B2SbAs [P3m1] was studied in HSEsol (remark: doubtful: it includes the strain energy of another functional's geometry), where its energy relative to the Cm ordering with 44% unlike pairs equals 11.13 meV per atom.
NaBiSTe [#160] was studied in WC, where its V/N equals 28 A^3/atom.
Within hybrid DFT (HSE06), MgCd$_{2}$SnO$_{4}$ [#44] is found to have a calculated min. direct gap of 2.135 eV.
Co$_{5}$NiCu$_{4}$ [#156] was studied in HSEsol, where its V/N equals 11 A^3/atom.
C$_{6}$H$_{6}$BIO$_{2}$ [#2] was studied in HSE06+D3, where its V/N equals 12 A^3/atom. Experiment gives it a volume of 12.37 Å³/atom (193 K, diffraction).
Cu$_{4}$P$_{3}$S$_{4}$ [#2] was studied in DFT (r2SCAN), where its a-axis length equals 6.337 angstrom, its b equals 6.856 angstrom, its c lattice constant equals 10.20 angstrom, its mass per unit volume equals 3.939 g/cm³, its mean nearest-neighbour distance equals 2.147 angstrom and its shortest Cu–X distance (X in the first shell) equals 2.194 angstrom.
Within MACE-MPA-0 (machine-learned potential), Ag$_{2}$CuAl$_{6}$ [#71] is found to have a softest optical mode frequency at q = 0 (negative if unstable) of 78.32 cm^-1.
Within PET-OMat-S (machine-learned potential), CdZn4S2Se3 [R3m] is found to have an arithmetic mean of the Voigt and Reuss shear moduli of 25.60 GPa, an E$_{Hill}$ of 66.76 GPa, a C$_{11}$ of 95.63 GPa, a C$_{12}$ of 38.43 GPa, a C$_{13}$ of 33.63 GPa and a C$_{33}$ of 108.4 GPa.
Ca$_{2}$In [#62] was studied in DFT (r2SCAN), where its density of states N(E) averaged over approximately E$_{F}$ ± 0.4 eV equals 0.727 states/eV per atom.
NbCoNiCu [Pmmm] was studied in DFT (r2SCAN), where its K$_{0}$ equals 213 GPa.
OsTe$_{2}$Br$_{12}$ [#12] was studied in rVV10, where its V/N equals 33 A^3/atom.
Sc$_{4}$Se$_{3}$Te$_{3}$ [#166] (-1.5% biaxial strain in the (0001) plane) was studied in r2SCAN+D3(BJ), where its electron effective mass m* equals 0.53 m₀.
CoAg$_{3}$Ti$_{3}$Al [#21] was studied in DFT (PBEsol), where its V/N equals 15 A^3/atom.
Ag$_{2}$HgGeSe$_{4}$ [#31] (-1% biaxial strain in the (001) plane) was studied in hybrid DFT (HSE06), where its calculated band gap equals 0.6 eV.
Within HSE12, Sc$_{3}$CP [#63] is found to have a density of states N(E) averaged over approximately E$_{F}$ ± 0.2 eV of 0.406 states/eV per atom.
Within PBEsol+DMFT, BaLuMn$_{2}$O$_{6}$ [#123] is found to have a max. long-lived d moment (PM state) of 3.367 μ_B and a largest instantaneous d-shell magnetic moment of 3.548 μ_B.
Within M11, Ba2Ge2AsP3 [C2] is found to have a calculated min. direct gap of 5.173 eV.
Within DFT (PBEsol), CaMn$_{2}$P$_{2}$ [#139] (no spin) is found to have a calculated band gap of 0.0 eV.
carbon dioxide [#167] (at 0.5 GPa) was studied in r2SCAN+D3(BJ) (remark: doubtful), where its hole effective mass m$_{h}$* harmonically averaged over directions equals 4.339 m₀.
Ca2NiAu3Ga4 [P-4m2] (+1.2% biaxial strain in the (100) plane) was studied in WC, where its calculated band gap equals 0.0 eV.
Within GW (G₀W₀@HSE06), C$_{2}$F$_{3}$N [#36] (at 3 GPa) is found to have a calculated min. direct gap of 12.37 eV.
Ru$_{4}$Si$_{3}$Ge [#146] (-1.2% uniaxial strain along [1-100]) was studied in MACE-MPA-0 (machine-learned potential), where its V/N equals 13 A^3/atom.
A15 V3Ir [Pm-3n] (+1.5% shear strain between [110] and [001]) was studied in PET-MAD-S 1.6 (machine-learned potential), where its E$_{strained}$ − E$_{unstrained}$ equals 1.105 meV per atom and its shear stress σ$_{s}$ equals 1.770 GPa.
Hf$_{2}$FeAl [#123] was studied in DFT (PBEsol), where its K$_{0}$ equals 135 GPa.
iron(II) diphosphate [#12] was studied in TPSS, where its magnetization M equals 0.7 Bohr magnetons per atom.
Within hybrid DFT (HSE06), CaSnS$_{2}$ [#227] is found to have a calculated band gap of 2.3 eV.
Within DFT (r2SCAN), Nb$_{5}$Pb [#65] (+0.5% biaxial strain in the (010) plane) is found to have a density of states N(E) averaged over approximately E$_{F}$ ± 0.2 eV of 0.793 states/eV per atom, an E$_{strained}$ − E$_{unstrained}$ of 0.757 meV per atom and a mean in-plane stress σ$_{∥}$ (positive = tensile) of 1.179 GPa.
ScY$_{2}$AlGaN$_{5}$ [#8] was studied in BLYP, where its calculated band gap equals 2.2 eV.
Within DFT (r2SCAN), NiRu$_{3}$Co$_{2}$ [#38] is found to have an E$_{f}$ of 0.2 eV atom⁻¹.
In2PdAu3Sn3 [P3m1] was studied in rev-vdW-DF2 (remark: doubtful: it includes the strain energy of another functional's geometry), where its E$_{f}$ equals -0.1 eV atom⁻¹.
BaIn$_{2}$ [#74] was studied in MACE-MPA-0 (machine-learned potential), where its E$_{f}$ equals -0.5 eV atom⁻¹.
Within MS1, rubidium dibromoiodate [#166] (+1.2% uniaxial strain along [0001]) is found to have an E$_{strained}$ − E$_{unstrained}$ of 0.237 meV per atom and a uniaxial stress (tension positive) of 0.103 GPa.